Formula, Space group, System, lab value, Theory, Remark, Result
Zr₂MoTe₆, "C2/m, No. 12", -, -, rev-vdW-DF2, -, mean density of states in a window of roughly ±0.2 eV centred on E_F 0.771 states/eV per atom
C3H9ClSi, P21/m, at 1.5 GPa, -, r²SCAN+D3(BJ), -, computed minimum vertical band gap 6.794 eV
K₆Fe₂O₅, "Cm, No. 8", "+1.6% uniaxial strain along [001], other dimensions held", -, hybrid DFT (HSE06), -, total magnetic moment per atom 0.00 μB/atom
Cu₂CdSnTe₄, "Pmm2, No. 25", -, -, WC, -, mean density of states in a window of roughly ±0.2 eV centred on E_F 0.114 states/eV per atom
Fe₆PtNi, "Fm-3m, No. 225", -, -, DFT (r2SCAN), doubtful: it includes the strain energy of another functional's geometry, formation energy from the elements -0.03 eV per atom
Nb₇Mo, "P4/mmm, No. 123", "+1.5% biaxial strain in the (110) plane, other dimensions held", -, PET-MAD-S 1.6 (machine-learned potential), -, energy relative to the unstrained structure 5.795 meV/atom; direction-averaged in-plane stress σ_ip (positive for tension) 3.493 GPa
C14H12N2O4, P-1, -, "volume = 9.58 Å³/atom (150 K, diffraction)", PET-OMAD-S+D3(BJ) (machine-learned potential), -, volume per atom 9.0 Å³ per atom
Zr₂Co₂Li, "Immm, No. 71", -2% uniaxial strain along [010], -, DFT (PBEsol), "doubtful: the average over energy may be far from the value at the Fermi level itself, and can even change the other way", mean density of states in a window of roughly ±0.2 eV centred on E_F 0.812 states/eV per atom
Co2P2O7, C2/m, spins up-up-down, -, N12-SX, -, total magnetic moment per atom 0.18 μB/atom
Ce₄Pt₃Au, "Pmm2, No. 25", -, -, DFT (PBEsol), -, total magnetic moment per atom 0.25 μB/atom
MgAu₂Ga, "P6₃/mmc, No. 194", +1% biaxial strain in the (11-20) plane, -, DFT (PBEsol), -, mean density of states in a window of roughly ±0.2 eV centred on E_F 0.219 states/eV per atom; energy relative to the unstrained structure 1.399 meV/atom; direction-averaged in-plane stress σ_ip (positive for tension) 1.377 GPa
ZnAu₂Ga, "P6₃/mmc, No. 194", at 10 GPa, -, DFT (r2SCAN), -, mean density of states in a window of roughly ±0.2 eV centred on E_F 0.172 states/eV per atom
La₂Ir₄Si₄ON, "P4/mmm, No. 123", -, -, MS1, doubtful: it includes the strain energy of another functional's geometry, formation energy from the elements -1.21 eV per atom
Ni₂AuCuSn₄, "P-3m1, No. 164", -, -, HSE12s, -, mean density of states in a window of roughly ±0.4 eV centred on E_F 0.294 states/eV per atom
Ni₅Mn₃, "I4/mmm, No. 139", -, -, DFT (PBEsol), -, volume per atom 11.3 Å³ per atom
PtV2S2Se4, C2/m, -, -, DFT (r2SCAN), doubtful: it includes the strain energy of another functional's geometry, formation energy from the elements -0.68 eV per atom
CsGeSbCl₆, "P312, No. 149", -, -, evGW0@PBEsol, -, computed minimum vertical band gap 5.010 eV
Pb₂MgSnS₄, "Pmm2, No. 25", -, -, HSEsol, -, computed E_gap 0.00 eV
Ruddlesden-Popper Ba₂ZrO₄, "I4/mmm, No. 139", +3% shear strain between [001] and [100], -, DFT (PBEsol), -, computed E_gap 3.02 eV
HgZn4SeTe4, Cm, at 6 GPa, -, hybrid DFT (HSE06), -, computed minimum vertical band gap 1.717 eV
MgHg₂Zn₂Te₅, "Imm2, No. 44", -, -, DFT (PBEsol), -, electron band mass 0.04 m_e
YCu₂AlIn, "I4mm, No. 107", at 5 GPa, -, DFT (PBEsol), -, volume per atom 17.6 Å³ per atom
Pb₇SnS₈, "Fm-3m, No. 225", -, -, SOGGA, without LO-TO splitting, maximum zone-center phonon frequency (no LO-TO splitting) 238 cm-1
VW₃Se₅Te₃, "P3m1, No. 156", -, -, hybrid DFT (HSE06), -, mean density of states in a window of roughly ±0.4 eV centred on E_F 0.297 states/eV per atom; spin polarisation near the Fermi level 10.77 %; largest single-site spin moment (m_max) 1.829 Bohr magnetons